Computed values

According to HSE06, monoclinic Pt$_{10}$PdAu (C2/m) has a calculated energy gap of 0.00 eV.

According to HSE06, hexagonal MoVSe$_{4}$ (P-6m2) has a calculated energy gap of 0.31 eV.

According to PBEsol, rhombohedral GaAl$_{6}$P$_{4}$As$_{3}$ (R3m) has a calculated energy gap of 1.24 eV.

At the r2SCAN level, MgHg5Se2Te4 (Cm) (at 2 GPa) shows a calculated energy gap of 0.00 eV.

According to M06-SX, cubic BeMg$_{3}$S$_{4}$ (P-43m) has a calculated energy gap of 4.78 eV.

At the r²SCAN+D3(BJ)-ATM level, rhombohedral CaBi$_{2}$SnO$_{6}$ (R3) ([11-20] axis strained by +1%, remaining dimensions unchanged) shows a calculated energy gap of 3.48 eV.

According to HSE06, rhombohedral ZnSi (R-3m) (at the lattice parameters of ZnAl) has a calculated energy gap of 0.00 eV.

At the r²SCAN+SOC level, 3R-YCuO$_{2}$ (ε$_{biax}$ = -2% in the (11-20) plane) shows a calculated energy gap of 2.76 eV. As measured, unstrained YCuO2 (phase not stated) has an optical gap of 3.5 eV.

At the WC level, cubic ZrCu$_{5}$ (F-43m) shows a calculated energy gap of 0.00 eV.

At the DD-RSH-CAM level, tetragonal MgHgSn$_{2}$P$_{4}$ (I-4) ([001] axis strained uniaxially by -0.8%) shows a calculated energy gap of 1.25 eV.

According to HSE06, tetragonal GdIr$_{2}$Ga$_{2}$ (I4/mmm) ([001] axis strained uniaxially by +2%) has a calculated energy gap of 0.00 eV.

According to HSE06, tetragonal Sr$_{4}$SnTe$_{5}$ (I4/mmm) ([001] axis strained uniaxially by -0.75%) has a calculated energy gap of 1.22 eV.

According to evGW0@r²SCAN, rhombohedral LiFeZrSnO$_{6}$ (R3) (remark: not the ground state) has a calculated energy gap of 4.49 eV.

At the PBEsol level, trigonal LaPtBiO$_{6}$ (P312) shows a calculated energy gap of 1.06 eV.

At the HSE06 level, cubic RuCuZnSn (F-43m) shows a calculated energy gap of 0.00 eV.

According to BLYP, monoclinic Sr$_{2}$V$_{2}$O$_{7}$ (C2/m) has a calculated energy gap of 3.29 eV. As measured, Sr2V2O7 (P-1) has a band gap of 2.97 eV (powder, UV-visible absorption edge).

According to rev-vdW-DF2, tetragonal LaRh$_{2}$Si$_{2}$N (I4/mmm) (+4.5% (100) biaxial strain, out-of-plane dimension fixed) has a calculated energy gap of 0.00 eV.

According to mBJ, tetragonal AgMn$_{2}$InTe$_{4}$ (I-42m) (+1.5% (001) biaxial strain, out-of-plane dimension fixed) has a calculated energy gap of 1.63 eV.

At the LDA level, RuNaF6 (R-3) (+0.5% (0001) biaxial strain) shows a calculated energy gap of 0.91 eV.

At the PBEsol+D3(BJ) level, B4PAs2Sb (Pmm2) (+1% biaxial strain in the (100) plane) shows a calculated energy gap of 0.48 eV.

According to DD-r²SCANH, rhombohedral Sc$_{2}$InAlN$_{4}$ (R3m) has a calculated energy gap of 2.10 eV.

According to HSEsol, tetragonal ordered HgS$_{0.5}$Se$_{0.5}$ (I-42d) has a calculated energy gap of 0.00 eV.

According to LDA, monoclinic MgCdSeS (Cc) has a calculated energy gap of 1.53 eV.

At the LDA (VWN) level, MgPb3SnS5 (R3m) (remark: doubtful: the gap is so narrow that the bands may be crossed or inverted) shows a calculated energy gap of 0.06 eV.

At the r2SCAN level, tetragonal ordered Mg$_{0.5}$Zn$_{0.5}$O (P-4m2) shows a calculated energy gap of 2.51 eV. As measured, Mg0.5Zn0.5O (alloy) has a band gap of 4.5 eV (film).

At the PBEsol level, hexagonal AgCuGa$_{2}$O$_{4}$ (P-6m2) shows a calculated energy gap of 0.40 eV.

According to M05, Cd3MgSe3Te (P3m1) has a calculated energy gap of 2.64 eV.

At the r²SCAN+SOC level, monoclinic Sc$_{6}$AsPS$_{4}$ (C2/m) shows a calculated energy gap of 0.00 eV.

According to HSE06, rhombohedral BiInO$_{3}$ (R3c) has a calculated energy gap of 4.26 eV.

According to HSE06, CrVO4-type GaPO$_{4}$ has a calculated energy gap of 5.33 eV. As measured, GaPO4 (P3121) has a band gap of 7.1 eV.

At the HSE06 level, InGaSbAs (Pmc21) (remark: doubtful: the run may have ended in a false, metastable or unconverged electronic or spin state) shows a calculated energy gap of 0.00 eV.

At the PBEsol level, monoclinic SiO$_{2}$ (C2/m) shows a calculated energy gap of 5.75 eV. In experiments on SiO2 (amorphous, fused silica), the band gap is 9.0 eV (298 K).